DFT results

GaCu2Ca3 (space group P4/mmm, #123); HSE; atomic volume 24.1 Å^3/atom
SnCdCa2N (space group P4/mmm, #123); r2SCAN+D3(BJ); atomic volume 21.4 Å^3/atom
SnNi4Y (space group Cmmm, #65); rVV10; atomic volume 15.7 Å^3/atom
ordered MgS0.5Se0.5 (space group I41/amd, #141), pressure: 2 GPa; r²SCAN; atomic volume 18.6 Å^3/atom
Ba2Zn2SiPb (space group P-6m2, #187); HSE; atomic volume 30.3 Å^3/atom
α-Ga2O3, (10-10) in-plane biaxial strain of -2.4%; BLYP; atomic volume 10.3 Å^3/atom; vs measured: unstrained Ga2O3 (C2/m): volume = 10.44 Å³/atom (273 K, diffraction)
ScPdCuGe2 (space group I-4m2), -1.2% biaxial strain in the (001) plane; r2SCAN+D3(BJ)-ATM; atomic volume 16.0 Å^3/atom
AlCdPS (space group R3m, #160); r²SCAN; atomic volume 22.5 Å^3/atom
Co2CsP2 (space group I4/mmm, #139), -0.8% axial strain in the [001] direction; GGA-PBEsol; atomic volume 18.8 Å^3/atom
PdP2 (space group C2/c, #15), -1.6% axial strain in the [001] direction; HSE; atomic volume 16.6 Å^3/atom
SnGe4C (space group P3m1, #156); SCAN; atomic volume 21.2 Å^3/atom
SbTe2 (space group C2/m, #12); BEEF-vdW; atomic volume 34.4 Å^3/atom
NiPtGe2Si2 (space group R-3m, #166), +1.2% axial strain in the [0001] direction; HISS; atomic volume 15.4 Å^3/atom
atokite (SnPd3); r²SCAN; atomic volume 16.1 Å^3/atom; vs measured: volume = 15.71 Å³/atom (diffraction)
Ca2SrNP (space group P4/mmm, #123); DFT-LDA; atomic volume 21.3 Å^3/atom
ordered Hf0.25Zr0.25Ti0.5S2 (space group P3m1, #156), -2% axial strain in the [11-20] direction; r2SCAN+D3(BJ); atomic volume 20.6 Å^3/atom
GeBiTe2Se (space group C2), +1% biaxial strain in the (001) plane; HSE06+D3(BJ); atomic volume 30.2 Å^3/atom
Cu2AgPSe4 (space group I-42m, #121); r2SCAN+D4+SOC; atomic volume 21.4 Å^3/atom
CsLiMgS2 (space group I-4m2); DFT-LDA; atomic volume 23.0 Å^3/atom
Ge3Si6C (space group Cm, #8), -1.5% axial strain in the [001] direction; GFN1-xTB (tight binding); atomic volume 20.3 Å^3/atom
ordered MgSe0.4Te0.6 (space group I-4m2, #119); PBEsol+D3(BJ); atomic volume 29.2 Å^3/atom
MgPbZnSe3 (space group P3m1); PBEsol+D3(BJ); atomic volume 27.1 Å^3/atom
CuCo2Nb (space group Fm-3m, #225), (001) in-plane biaxial strain of +0.75%; AM05; atomic volume 12.0 Å^3/atom
Ca4NBiTe (space group Cmcm, #63); r²SCAN; atomic volume 26.5 Å^3/atom